First-principles data

Compound  Symmetry  observed  Method  Remark  Calculated energy gap [eV]
OsTi<sub>7</sub>Ga<sub>8</sub>O<sub>28</sub>  P1, No. 1  -  HSE06  -  2.61
Th<sub>2</sub>KO<sub>2</sub>  I4/mmm, No. 139  -  r2SCAN+rVV10  -  0.00
olivine-type Cd<sub>2</sub>GeO<sub>4</sub>  -  optical gap = 3.15 eV (taken as an indirect transition, at an unstated temperature, from photoelectrolysis spectra)  HSE06  -  2.80
AlGaTi<sub>3</sub>C<sub>2</sub>  P3m1, No. 156  -  r2SCAN  -  0.00
Ti<sub>6</sub>Mg<sub>22</sub>O<sub>27</sub>  P2/m, No. 10  -  r2SCAN  -  0.34
Sr16PdSn7O32  P2/m  -  r2SCANh  -  3.32
Sr<sub>3</sub>TeO<sub>6</sub>  P-1, No. 2  -  HSE06  -  5.22
In<sub>2</sub>BaSiSe<sub>2</sub>S<sub>4</sub>  Fdd2, No. 43  -  HSE06+D3  -  3.48
RuIr2O6  P42/mnm  -  r2SCAN  -  0.00
ordered Cd<sub>0.5</sub>Zn<sub>0.5</sub>Te<sub>0.5</sub>Se<sub>0.5</sub>  R3m, No. 160  -  HSE06+D3  -  1.72
Ag2HgSiTe2Se2  C2  -  HSE06  -  1.01
GaPbF<sub>7</sub>  C2/m, No. 12  -  HSE06  -  3.80
FeCoMgO<sub>4</sub>  Imma, No. 74  -  HSE06  -  3.27
Dy5Lu3Ru2Sn2  F-43m  -  r2SCAN  4f levels left out  0.00
GaCd<sub>7</sub>Mg<sub>23</sub>CuO<sub>32</sub>  Cm, No. 8  -  r2SCANh  -  1.17
AlTe<sub>2</sub>  P-3m1, No. 164  -  rev-vdW-DF2  -  0.00